Calculated properties

According to AM05, a (001) film of Pt2GeSi (about 7 Å thick (on the ordered crystal's own axes)) has a work function Φ of 4.70 eV. At the PBEsol level, FeNiSi [Cmcm] (remark: not the ground state) shows an electronic density of states near the Fermi level (within about 0.4 eV) of 0.826 states/eV per atom, a spin polarization near the Fermi level of -41.12 %, a maximum spin magnetic moment on a single atom of 1.574 μ_B and an energy of mixing ΔE_mix (reference states: Fe2Si and Ni2Si, both in space group I4/mmm) of 78.54 meV/atom. According to PBEsol, the (010) surface of orthorhombic MgSiN2 [Pna21] (9.7 Å film) has an ionization energy of 5.54 eV. According to PBEsol, Ti2SrBaO6 [Pmm2] has a cell volume per atom of 12.2 Å³/atom. According to PBEsol, Zn6Mg2S6SeTe [Cm] has a mean interatomic distance between zinc and its 4 nearest neighbouring atoms of 2.385 Å and a mean interatomic distance between magnesium and its 4 nearest neighbouring atoms of 2.491 Å. At the PBE+D3(BJ) level, In4Te2SeS [P3m1] (under -3% of biaxial strain in the (0001) plane) shows a calculated largest energy gap near the Fermi level of 0.224 eV and a calculated occupied-unoccupied gap of 0.224 eV. According to AM05, NiPtV [C2/c] (remark: doubtful: it includes the strain energy of another functional's geometry) has a ΔHf of -0.44 eV per atom. According to LDA, a (010) slab of TiTaSi2 (about 10 Å thick (on the ordered crystal's own axes), with Hf for the outermost Ta) has a density of states at the Fermi level of 0.705 states/eV per atom. At the PBE+SOC level, a two-dimensional (2D) nanosheet of SnGeH shows an ionization energy of 4.41 eV. According to PET-OMat-S (machine-learned potential), VZrC2 [P4/mmm] has a cell volume per atom of 11.1 Å³/atom. At the PBE level, AlB2-type VB2 [P6/mmm] shows an a-axis lattice constant of 2.996 Å, a cell length c of 3.029 Å, a mass per unit volume of 5.116 g/cm³, a mean nearest-neighbour distance of 1.920 Å and a minimum distance between any two atoms of 1.730 Å. When VB2 (P6/mmm) is measured, a = 2.98, c = 3.05 Å (diffraction) and the density is 5.1 g/cm³ (AlB2 type, X-ray density). At the r2SCAN+D3(BJ) level, a two-dimensional (2D) nanosheet of Pt2Sn2S7Se [Cm] (2 layers) shows a calculated VBM–CBM gap of 1.54 eV.